DFT results

## BaNi2(AsO4)2 (space group R-3)
r2SCAN+U results
MFP above which phonons contribute half of κ_L at room temperature from the Boltzmann transport equation with r²SCAN+U: 16.9 nm
r2SCAN+U BTE 4ph share of heat-carrying phonon scattering at room temperature: 9.4 %

## Zr3AlC (space group Cmcm), (130) surface
r2SCAN results
work function Φ: 3.75 eV

## Mn7Pd9 (space group I4/mmm)
Meep, on r2SCAN results
extinction ratio of the wire-grid polariser at a wavelength of 248 nm: 19.9 dB
wire-grid transmittance T at λ = 248 nm: 45 %

## Zr3RhN (space group Cmcm)
r2SCAN results
net magnetic moment μ: 0.00 μB/atom

## K4BeP2 (space group R-3m)
r2SCAN results
mass density: 1.68 g/cm3
energy relative to competing phases: -64 meV atom⁻¹
cohesive energy E_c: 2.52 eV per atom

## BiMoAsO6 (space group C2)
HSE06 results
formation energy from the elements: -1.52 eV per atom

## Al5Si (space group P4/mmm)
r2SCAN results
mass density: 2.91 g/cm3
energy relative to competing phases: 100 meV atom⁻¹
cohesive energy E_c: 3.67 eV per atom
density of states at the Fermi level: 0.37 per eV per atom

## Y5AuTe4 (space group I4/m)
HSE06 results
formation energy from the elements: -1.41 eV per atom

## YMo2Co10 (space group Immm)
r2SCAN results
formation energy from the elements: 0.04 eV per atom

## RbAlP (space group C2/m)
HSE06 results
theoretical minimum direct band gap: 1.61 eV

## wurtzite-derived ZnSiN2, carriers: holes
HSE06 without spin-orbit coupling, at 300 K results
non-SOC HSE06 hole DOS mass: 3.46 mₑ

## BaZnO2 (space group P3121)
r2SCAN+rVV10 results
static dielectric constant κ: 13.1

## Sr3Ga2As4 (space group C2/c)
AMSET without the carriers' screening of phonons (r2SCAN's bands fitted to HSE06's, with spin-orbit coupling) results
relative contribution of polar optical phonons to hole scattering in the pure crystal at 600 K: 99 %
AMSET p-type PF_best/PF_worst at 600 K and the optimal doping for the best axis: 2.4
p-type PF_max (AMSET, best axis, 600 K): 6.4 μW/(cm K²)
p-type conductivity at p = 10¹⁹ cm⁻³ and 600 K (AMSET): 45 S/cm
AMSET-calculated mobility at 600 K for a hole concentration of 10¹⁹ cm⁻³: 28 cm²/(V s)

## RbReO4 (space group I41/a)
DD-r2SCANH with spin-orbit coupling results
theoretical VBM–CBM gap: 7.99 eV

## Sb2SeS2 (space group Cm), without spin polarization
HSE06+D3 results
theoretical minimum direct band gap: 0.90 eV
mass density: 5.31 g/cm3
experimental value: Sb2SeS2 (alloy, Pnma): band gap 1.42 eV (film, optical transmission)

## TaVB3 (101) (space group Cmcm)
r2SCAN results
surface formation energy: 2.80 J/m²